compound, symmetry, case, method, remark, result, experiment
W₂Nb, No. 164, in the W₂Mo lattice, GGA-PBEsol, -, DOS near E_F (about ±0.2 eV) 0.436 states/eV per atom; ⟨v_F⟩ 8.335 10⁵ m/s; direction-averaged Drude plasma frequency 8.169 eV; intraband plasma energy for polarisation parallel to the basal plane 8.201 eV; Drude plasma energy ħω_p along the c axis 8.105 eV; direction-averaged resistivity scaling figure of merit (ρ_0λ) 7.487 10⁻¹⁶ Ω m², -
BNO₄, No. 82, -, GGA-PBEsol, without LO-TO splitting, highest phonon wavenumber at q = 0 (without LO–TO splitting) 974 cm⁻¹, -
SnCu, No. 194, in the AlCu lattice, r²SCAN, -, ab-plane ρ × λ 5.092 10⁻¹⁶ Ω m²; c-axis resistivity–mean free path product 8.026 10⁻¹⁶ Ω m², -
NiH, Fm-3m, -, r²SCAN, -, V/N 6.2 A^3/atom, -
rock-salt CaTe, Fm-3m, at 6 GPa, PET-MAD-S 1.6 (machine-learned potential), -, average κ_L at room temperature 22.46 W m⁻¹ K⁻¹; lattice thermal conductivity (κ_xx + κ_yy + κ_zz)/3 at room temperature with one isotope per element 24.12 W m⁻¹ K⁻¹, -
wurtzite BP, P63mc, at 8 GPa, r²SCAN, -, m_e* 0.33 m0, "BP (zincblende, F-43m) at ambient pressure: electron mass = 0.67 m_e (300 K)"
L10 AgPd, No. 123, -, PET-OMAD-S (machine-learned potential), -, V/N 15.5 A^3/atom, -
Na3Li5O4, P-43m, -, PET-OMAD-S (machine-learned potential), -, highest Γ-point phonon frequency of the simulation cell 537.0 cm⁻¹, -
zinc-blende CdS, F-43m, at 2 GPa, HSE, -, calculated band gap 1.93 eV, "CdS (sphalerite, F-43m) at ambient pressure: band gap = 2.4 eV"
GaAs, -, -3% equibiaxial strain in (111), GGA-PBEsol, -, softest optical mode frequency at q = 0 (negative if unstable) 276.7 cm⁻¹; average κ_L at room temperature 38.99 W m⁻¹ K⁻¹; lattice thermal conductivity perpendicular to the c axis at room temperature 38.77 W m⁻¹ K⁻¹; phonon thermal conductivity along the c-axis at room temperature 39.42 W m⁻¹ K⁻¹; lattice thermal conductivity (κ_xx + κ_yy + κ_zz)/3 at room temperature with one isotope per element 40.01 W m⁻¹ K⁻¹, "unstrained GaAs (F-43m): thermal conductivity = 0.44 W/(cm K), or 44 W/(m K), thermal conductivity = 0.48 W/(cm K) (rounded guide value); unstrained GaAs (zincblende, F-43m): thermal conductivity = 0.44 W/(cm K) (300 K)"
NaSbF₆, No. 225, uniaxial strain ∥ [111]: -1.5%, GGA-PBEsol, without LO-TO splitting, highest phonon wavenumber at q = 0 (without LO–TO splitting) 628 cm⁻¹, -
fcc Ir, Fm-3m, +3.6% shear strain between [001] and [110], r²SCAN, -, DOS near E_F (about ±0.2 eV) 0.881 states/eV per atom; ⟨v_F⟩ 8.074 10⁵ m/s; direction-averaged Drude plasma frequency 10.83 eV; direction-averaged resistivity scaling figure of merit (ρ_0λ) 3.702 10⁻¹⁶ Ω m²; total energy per atom referenced to zero strain 16.18 meV/atom; shear stress τ 10.20 GPa, "Ir (Fm-3m): product of resistivity and mean free path = 3.8 10⁻¹⁶ Ω m² (film, 295 K, by Fuchs' model, Fuchs-Sondheimer fit of resistivity against thickness)"
YPb3, Pm-3m, -, PBE+SOC, doubtful, DOS near E_F (about ±0.2 eV) 0.515 states/eV per atom; ⟨v_F⟩ 5.319 10⁵ m/s, -
scheelite-type BaMoO₄, -, -, GGA-PBEsol, -, bulk modulus K 63 GPa, "bulk modulus = 56 GPa (scheelite, high-pressure synchrotron powder X-ray diffraction)"
hexagonal close-packed Ag, -, -, r²SCAN, -, phonon-limited basal-plane resistivity at room temperature 1.911 μΩ cm; phonon-induced electrical resistivity in the c direction at room temperature 1.928 μΩ cm; e-ph coupling constant 0.148; electron mean free path at room temperature 45.85 nm, "Ag (Fm-3m): resistivity = 1.59 μΩ cm (DC), resistivity = 1.587 μΩ cm (polycrystal, 293 K, handbook value), electron–phonon coupling constant = 0.13 (recommended thermodynamic lambda)"
Mg₃STe₂, No. 119, -, PET-MAD-S 1.6+D3(BJ) (machine-learned potential), -, softest optical mode frequency at q = 0 (negative if unstable) 53.18 cm⁻¹; average κ_L at room temperature 10.74 W m⁻¹ K⁻¹; lattice thermal conductivity perpendicular to the c axis at room temperature 12.24 W m⁻¹ K⁻¹; lattice thermal conductivity (κ_xx + κ_yy + κ_zz)/3 at room temperature with one isotope per element 11.31 W m⁻¹ K⁻¹, -
MgZnO₂, No. 115, -, PBE0@PBE, -, calculated smallest direct gap 4.479 eV, "MgZnO2 (alloy, P63mc): band gap = 4.5 eV (film)"
hexagonal diamond Si, P63/mmc, -, GGA-PBE, -, V/N 20.5 A^3/atom, "Si (Fd-3m): volume = 20.02 Å³/atom (300 K, diffraction)"
BN, No. 216, pressurized to 12 GPa, PW91, -, V/N 5.8 A^3/atom, BN (F-43m) at ambient pressure: volume = 5.91 Å³/atom (diffraction)
NaMgAs, P4/nmm, -, PET-OMAD-S (machine-learned potential), -, bulk modulus K 32 GPa, -
Ti₂CGe MAX phase, No. 194, -, GGA-PBEsol, -, phonon-limited basal-plane resistivity at room temperature 14.95 μΩ cm; phonon-induced electrical resistivity in the c direction at room temperature 18.88 μΩ cm; e-ph coupling constant 0.321; electron mean free path at room temperature 8.756 nm, "resistivity = 30 μΩ cm (211 MAX phase, 300 K)"
HfOs, No. 221, -, AM05, -, DOS near E_F (about ±0.2 eV) 0.178 states/eV per atom; Hill shear modulus 127.5 GPa; aggregate Young's modulus Y (VRH) 325.9 GPa; stiffness matrix element C11 442.8 GPa; stiffness matrix element C12 146.4 GPa; stiffness matrix element C44 115.3 GPa, -
InN, -, "uniaxial ε_[11-20] = +3.6%, ε_⊥ = 0", PET-MAD-S 1.6 (machine-learned potential), -, "total energy per atom referenced to zero strain 13.09 meV/atom; uniaxial stress (+ tensile, − compressive) 7.367 GPa", -
3R-CuAlO₂, -, +1% equibiaxial strain in (0001), rigid-ion Morse (force field), without LO-TO splitting, highest phonon wavenumber at q = 0 (without LO–TO splitting) 934 cm⁻¹, "unstrained CuAlO2 (rhombohedral delafossite, R-3m): highest zone-centre phonon = 767.2 cm⁻¹ (Raman spectroscopy)"
RbScS₂, No. 166, -, GW (G0W0 from PBE), -, calculated band gap 3.35 eV, -
MgO, Fm-3m, +4.5% shear strain between [001] and [110], r²SCAN, -, calculated band gap 5.54 eV, "unstrained MgO (rock-salt, Fm-3m): band gap = 7.8 eV (approximate)"
B₃P₂N, No. 44, -, mBJ, -, hole effective mass (harmonic mean over directions) 0.335 m0, -
AlN, -, -1% equibiaxial strain in (0001), GLLB-SC, -, m_e* 0.33 m0, -
Au₂AgSn, No. 187, -, GGA-PBEsol, -, DOS near E_F (about ±0.2 eV) 0.509 states/eV per atom; stiffness matrix element C11 88.29 GPa; stiffness matrix element C12 102.6 GPa; stiffness matrix element C13 89.40 GPa; stiffness matrix element C33 147.6 GPa; stiffness matrix element C44 28.27 GPa, -
hcp Li, No. 194, uniaxial strain ∥ [0001]: +3%, GGA-PBEsol, -, ab-plane ρ × λ 9.334 10⁻¹⁶ Ω m²; c-axis resistivity–mean free path product 10.79 10⁻¹⁶ Ω m², -
wurtzite CdSe, P63mc, -, GGA-PBEsol, -, V/N 28.3 A^3/atom, volume = 28.05 Å³/atom (diffraction)
MgZn3Te4, I-42m, -, GGA-PBEsol, -, softest optical mode frequency at q = 0 (negative if unstable) 50.07 cm⁻¹; average κ_L at room temperature 11.76 W m⁻¹ K⁻¹; lattice thermal conductivity perpendicular to the c axis at room temperature 11.80 W m⁻¹ K⁻¹; phonon thermal conductivity along the c-axis at room temperature 11.66 W m⁻¹ K⁻¹; lattice thermal conductivity (κ_xx + κ_yy + κ_zz)/3 at room temperature with one isotope per element 12.14 W m⁻¹ K⁻¹, -